Computed values

half-Heusler LiAlSi, at 7.5 GPa by SevenNet-l3i5 (machine-learned potential) → mean atomic volume 15.8 Å3/atom [measured: LiAlSi (F-43m) at ambient pressure: volume 17.38 Å³/atom (diffraction)]
HfTaN2 in P-3m1, no. 164 by AM05 → mean atomic volume 11.2 Å3/atom
3C-SiC in F-43m, +4.5% uniaxial strain along [111] by CHGNet 0.3.0 (machine-learned potential) → mean atomic volume 10.7 Å3/atom [measured: unstrained SiC (F-43m): volume 10.35 Å³/atom (diffraction)]
indium phosphide, -1.2% uniaxial strain along [110] by DFT (PBE) → mean atomic volume 26.3 Å3/atom [measured: unstrained InP (F-43m): volume 25.27 Å³/atom (diffraction)]